Formula	Space group	Case	experiment	Method	Remark	Result
lithium silicide (LiSi)	P3m1	-	-	rev-vdW-DF2	-	mean density of states in a window of roughly ±0.2 eV centred on E_F 0.112 states/eV per atom
Cs2TeCl4Br2	I4/mmm	-	-	PET-OMat-S (machine-learned potential)	-	B_0 8 GPa
Hf4Ga2CN	P-3m1	-	-	HSE	doubtful: the average over energy may be far from the value at the Fermi level itself, and can even change the other way	mean density of states in a window of roughly ±0.2 eV centred on E_F 0.266 states/eV per atom
intermetallic NbVMo2	Fm-3m	-	-	MACE-MPA-0 (machine-learned potential)	-	polycrystalline longitudinal elastic wave velocity v_l 6.195 km/s; transverse sound velocity v_t of the polycrystalline aggregate 2.745 km/s; Debye temperature (elastic) 367.2 K
HfCrAg	P4/nmm	-	-	GGA-PBEsol	-	min. optical phonon freq. at Γ (imag. as negative) 50.02 cm^-1
NiPtAs2	P-3m1	-	-	SevenNet-0 (machine-learned potential)	-	B_0 141 GPa
titanium molybdenum selenide (TiMo2Se6)	P3m1	ε_biax = -1% in the (0001) plane	-	rVV10	without LO-TO splitting	top zone-centre optical mode 324 cm^-1
silver bismuth telluride (Ag3BiTe4)	I4/mmm	-	-	GGA-PBEsol	without LO-TO splitting	top zone-centre optical mode 141 cm^-1
intermetallic RhNiHg2	P4/mmm	-	-	GGA-PBEsol	-	Debye temperature (elastic) 247.5 K
CoSrO6Cl	P312	-	-	HSE	-	cell volume per atom 11.5 Å3/atom
magnesium scandium zirconium oxide (MgSc2ZrO)	P4/mmm	-	-	MS2	-	mean density of states in a window of roughly ±0.2 eV centred on E_F 0.619 states/eV per atom
magnesium molybdenum oxide (MgMoO4)	I4_1/a	-	-	GGA-PBEsol	doubtful	directional harmonic mean hole mass ⟨1/m_h*⟩⁻¹ 1.756 mₑ
GaAlS2Se	Cm	-	-	PET-OMAD-S (machine-learned potential)	without LO-TO splitting	top zone-centre optical mode 483 cm^-1
Cd3Be2SSe4	Imm2	-	-	GGA-PBEsol	-	min. optical phonon freq. at Γ (imag. as negative) 39.85 cm^-1; average high-frequency dielectric constant 6.867; long-wavelength refractive index n_∞ averaged over polarisation directions 2.620
ε-Ti2N	P42/mnm	-	formation enthalpy = -397.4 kJ/mol, or -1.373 eV/atom (handbook value quoted as experimental)	vdW-DF	-	heat of formation -1.46 eV per atom
GaInSSe	R3m	-	-	r2SCAN+D3(BJ)	-	effective mass of electrons 0.17 mₑ
silver manganese indium telluride (AgMn2InTe4)	I-42m	ε_biax = +0.75% in the (001) plane	-	DD-RSH-CAM	-	theoretical bandgap energy 2.10 eV
Au2K2RbCsSb2	Pm	-	-	GGA-PBEsol	-	cell volume per atom 35.8 Å3/atom
Ti2V2Ru	R-3m	-	-	SCAN+rVV10	-	cell volume per atom 14.2 Å3/atom
ordered SnS1.5Se0.5	Pm	-	-	r2SCAN+rVV10	-	heat of formation -0.55 eV per atom
MgCd4S2Se3	R3m	-	-	HSE	-	theoretical bandgap energy 1.83 eV
ZrRhPtAu	Pmmm	-	-	PET-MAD-S 1.6 (machine-learned potential)	-	B_0 184 GPa
YHfN2	R-3m	-	-	r2SCAN+D3(BJ)-ATM	-	cell volume per atom 12.8 Å3/atom
CaGa2SiP3N	Cm	-	-	GGA-PBEsol	-	directional harmonic mean hole mass ⟨1/m_h*⟩⁻¹ 0.564 mₑ; modulus of rigidity (Hill average) 40.49 GPa; Hill-averaged Young's modulus 103.5 GPa; highest zone-center phonon frequency of the computed cell 802.2 cm^-1; ν (Hill average) 0.279; polycrystalline longitudinal elastic wave velocity v_l 6.045 km/s
CdSiF6	R-3	-	-	r2SCAN+D3(BJ)-ATM	-	min. optical phonon freq. at Γ (imag. as negative) 129.6 cm^-1; average high-frequency dielectric constant 2.135; long-wavelength refractive index n_∞ averaged over polarisation directions 1.461; n_e − n_o 0.009
mercury scandium gold silicide (HgScAu2Si2)	P-6m2	-	-	r²SCAN	without LO-TO splitting	top zone-centre optical mode 330 cm^-1
zirconium sulfide (ZrS2)	R-3m	-	ZrS2 (phase not stated): band gap = 1.68 eV (indirect)	HSE06+D3(BJ)	-	theoretical bandgap energy 1.24 eV
PbF2	P42/mnm	-	PbF2 (fluorite, Fm-3m): bulk modulus = 61 GPa	GGA-PBEsol	-	B_0 59 GPa
RuPt3	Pm-3m	-	-	LDA	-	mean density of states in a window of roughly ±0.4 eV centred on E_F 1.375 states/eV per atom
B3 BeTe	-	-	-	PET-OMAD-S+D3(BJ) (machine-learned potential)	-	mean κ_lat (T = 300 K) 100.9 W/mK; orientation-averaged phonon thermal conductivity at 300 K for isotopically pure material 184.2 W/mK
antipolar orthorhombic HfO2	-	-	volume = 11.04 Å³/atom (diffraction)	MACE-MPA-0 (machine-learned potential)	-	cell volume per atom 11.2 Å3/atom
lead hafnium tin oxide (Pb3Hf2SnO9)	P3m1	-	-	MACE-MPA-0 (machine-learned potential)	-	modulus of rigidity (Hill average) 64.75 GPa; Hill-averaged Young's modulus 166.7 GPa; elastic stiffness coefficient c11 240.0 GPa; elastic stiffness coefficient c12 93.91 GPa; elastic stiffness coefficient c13 76.58 GPa; elastic stiffness coefficient c33 205.7 GPa